{"compound": "Mo5RhPt2", "space_group": "P3m1", "method": "DFT-PBEsol", "average volume per atom [Å^3/atom]": 15}
{"compound": "Cr-Ni-Sn compound CrNiSn", "space_group": "#216", "method": "DFT-PBEsol", "remark": "not the ground state", "average volume per atom [Å^3/atom]": 16}
{"compound": "Sr2LuRuO6", "space_group": "P4/mmm", "method": "SevenNet-0 (machine-learned potential)", "remark": "not the ground state", "average volume per atom [Å^3/atom]": 14, "experimental value": "Sr2LuRuO6 (P21/c): volume 13.36 Å³/atom (diffraction)"}
{"compound": "C7H7ClO4", "space_group": "#2", "method": "PET-MAD-S 1.6+D3(BJ) (machine-learned potential)", "average volume per atom [Å^3/atom]": 10, "experimental value": "volume 10.36 Å³/atom (120 K, diffraction)"}
{"compound": "Zr-Pd-Ga compound ZrPd5Ga", "space_group": "#123", "system": "uniaxially strained by +2% along [001]", "method": "DFT-HSE06", "average volume per atom [Å^3/atom]": 16}
{"compound": "yttrium rhodium oxide Y5Rh2O12", "space_group": "#12", "system": "at 4 GPa", "method": "DFT-PBEsol", "average volume per atom [Å^3/atom]": 13}
{"compound": "palladium silver sulfide Pd5Ag2S", "space_group": "#107", "method": "DFT-r2SCAN", "average volume per atom [Å^3/atom]": 16}
{"compound": "Ni-Au-In compound Ni2AuIn2", "space_group": "#156", "method": "DFT-r2SCAN", "average volume per atom [Å^3/atom]": 17}